MnPd₃Al₂ (P3̄m1) by r2SCAN => volume 14.5 Å³/atom
ScSeI (P3m1) by r2SCAN+rVV10 => volume 29.6 Å³/atom
ScMgAl (P-62m) by PBE => volume 21.2 Å³/atom
CsSnI₃ (P6₃) by HSE06 => volume 58.5 Å³/atom [measured: CsSnI3 (Pnma): volume = 43.59 Å³/atom (300 K, diffraction)]
CaBe₂Sb₂ (P3̄m1) by r2SCAN+rVV10 => volume 21.9 Å³/atom
K₄MnN₃ (C2/m) by r2SCAN => volume 26.1 Å³/atom
NiVO3 (P-1) by r2SCAN+U => volume 9.8 Å³/atom
ordered Bi₂Te₁.₅Se₁.₅ (P3̄m1) by r2SCAN+rVV10 => volume 32.6 Å³/atom
Cs₂VF₆ (I4/mmm) by r2SCAN+U => volume 20.2 Å³/atom
RhTaO₄ (Imma) by r2SCAN => volume 11.0 Å³/atom
ScIBr (I4/m) by r2SCAN+rVV10 => volume 30.6 Å³/atom
GdRuSi2 (P21/m) by r2SCAN => volume 17.8 Å³/atom